DFT results

| Formula | Symmetry | System | Theory | Remark | Result | lab value |
|---|---|---|---|---|---|---|
| Gd2Mo3O12 | C2/c | - | r2SCAN+U | the magnetic order is undecided | maximum on-site magnetic moment 6.88 μ_B; volume magnetization μ_0M 0.70 T; ferromagnetic stabilization energy relative to the lowest competing magnetic order 0.0 meV per magnetic atom | - |
| monoclinic Mn6N5 | C2/m | - | r2SCAN meta-GGA | - | modulus of rigidity 114 GPa; Young's modulus of elasticity 274 GPa | - |
| HfTi7N8 | Fm-3m | - | r2SCAN meta-GGA | - | surface energy of the most stable facet and termination 1.40 J/m2; work function of the most stable termination of the lowest-energy surface 2.50 eV | - |
| CeIn3 | Pm-3m | - | r2SCAN meta-GGA | - | magnetic moment 0.00 μ_B/atom | - |
| BaCoO2 | P3121 | - | HSE06 hybrid DFT | - | computed E_g 2.57 eV | - |
| Bi3SbO7 | P-1 | - | HSE06 hybrid DFT | - | computed minimum direct band gap 3.73 eV; computed band gap with SOC 3.39 eV; mass density 8.61 g/cc; energy relative to competing phases -12 meV/atom | band gap = 2.71 eV (powder, UV-vis diffuse reflectance) |
| trigonal Ba24CrTe15O72 | P3m1 | - | r2SCAN meta-GGA | - | magnetic moment 0.00 μ_B/atom | - |
| Nb3W5 | R-3m | (0001) surface | r2SCAN meta-GGA | - | γ_surf 3.35 J/m2 | - |
| orthorhombic MgCuGa | Amm2 | - | r2SCAN meta-GGA | - | E_f -0.18 eV per atom | - |
| Cr2TeO6 | P42/mnm | - | HSE06 hybrid DFT | - | E_f -1.78 eV per atom | - |
| epsilon1-tricopper germanide | Pmmn | (001) surface plane, slab: large | r2SCAN meta-GGA | - | DFT-r2SCAN adsorption energy of atomic oxygen 0.87 eV | - |
| rhombohedral MgGeO3 (magnesium metagermanate) | R3c | - | r2SCAN meta-GGA | - | mass density 5.09 g/cc; energy relative to competing phases 79 meV/atom; cohesive energy per atom 5.09 eV per atom | MgGeO3 (ilmenite, R-3): density = 4.97 g/cm³ |
| hexagonal AlSe (aluminium monoselenide) | P6_3/mmc | - | HSE06 hybrid DFT | - | computed E_g 1.78 eV | - |
| triclinic Cu21Ag19 | P1 | (001) surface plane | RPBE | - | γ_surf 0.65 J/m2 | - |
| InAl2N3 | Cmc21 | - | HSE06+D3 | - | computed E_g 3.71 eV | - |
| MgZn2-type BaMg2 | - | - | revTPSS | - | volume per atom 33.0 Å³/atom | volume = 34.16 Å³/atom (diffraction) |
| In3GaO6 | Ia-3 | no spin | r2SCAN meta-GGA | - | computed E_g 1.78 eV | - |
| orthorhombic ScZr2N3 | Immm | - | r2SCAN+rVV10 | - | degree of elongation of the equilibrium particle shape 1.02; equilibrium crystal shape (ECS) flatness 1; weighted surface energy γ̄ (Wulff shape) 1.85 J/m2; formation energy of a 5-nanometer particle -1.932 eV per atom; sphericity Ψ of the equilibrium particle shape 0.81 | - |
| Li2AgSn | F-43m | (210) surface | r2SCAN meta-GGA | - | work function φ 3.81 eV | - |
| cubic U4Os7Si6 | Im-3m | no spin | r2SCAN meta-GGA | - | E_f -0.57 eV per atom | - |
| hexagonal YZnAl | P6_3/mmc | - | r2SCAN meta-GGA | - | volume per atom 20.7 Å³/atom | - |
| Dy2InTe | P4/mmm | no spin | r2SCAN meta-GGA | - | mass density 7.99 g/cc; DOS(E_F) 0.775 per eV per atom | - |
| monoclinic Cu16Zn8Sn7NbS32 | Cm | - | r2SCANh | the magnetic order is undecided | maximum on-site magnetic moment 0.58 μ_B; volume magnetization μ_0M 0.01 T | - |
| orthorhombic Ti3Sn | - | (110) surface plane | r2SCAN meta-GGA | - | γ_surf 1.50 J/m2 | - |
| monoclinic Cs2Mg2Te3 | C2/m | - | G0W0@r2SCAN (with r2SCAN's spin-orbit coupling added) | - | smallest direct bandgap in single-shot GW (G₀W₀) with spin–orbit effects 3.35 eV; smallest vertical gap minus band gap by single-shot GW including spin-orbit effects 0.06 eV | - |
| cubic SnGe7 | P-43m | B interstitial | r2SCAN meta-GGA | - | volume change on inserting one B atom 19.8 Å3; change in total magnetic moment of the cell on adding one B atom 0.00 μ_B | - |
| orthorhombic gadolinium orthochromite | - | - | r2SCAN (on a learned potential's structures, which DFT didn't relax again where its forces were small, with any size correction from that potential's own relaxations) | here with no correction for the supercell's size | activation energy for oxygen migration by the vacancy mechanism along the most favourable path 0.95 eV | - |
| hexagonal BaPd2Au3 | P6/mmm | - | r2SCAN meta-GGA | - | volume per atom 20.9 Å³/atom | - |
| Sc2In4O9 | P-3c1 | - | DD-RSH-CAM with spin-orbit coupling | - | computed smallest vertical gap relative to the band gap E_g, both from DD-RSH-CAM 0.13 eV | - |
| cubic TiTaTc2 | Fm-3m | - | r2SCAN meta-GGA | - | computed E_g 0.00 eV | - |
| monoclinic Ta2VC3 | C2/m | - | DFT (PBEsol) | - | E_f -0.59 eV per atom | - |
| monoclinic Cs6InAs3 | P2_1/m | - | r2SCAN meta-GGA | - | bulk elastic modulus 15 GPa | - |